{"compound": "Li2TlPO4", "space_group": "I-42m", "method": "GGA-PBEsol", "wavenumber of the lowest-lying optical phonon at the Brillouin zone centre (negative if imaginary) [cm⁻¹]": 67.46, "orientationally averaged electronic relative permittivity εr,∞": 3.747, "long-wavelength refractive index n∞ averaged over polarisation directions": 1.936, "extraordinary minus ordinary refractive index": -0.018}
{"compound": "cubic TaPtCu₄", "space_group": "F4̄3m, No. 216", "method": "EAM (force field)", "average volume per atom [Å³/atom]": 12.8}
{"compound": "Sr3Al2As4", "space_group": "C2/c", "system": "-0.75% biaxial strain in the (100) plane", "method": "r²SCAN", "remark": "without LO-TO splitting", "highest Γ-point phonon frequency [cm⁻¹]": 351}
{"compound": "rock-salt AlN", "measured": "AlN (P63mc): volume = 10.43 Å³/atom (diffraction)", "method": "r²SCAN+rVV10", "average volume per atom [Å³/atom]": 8.2}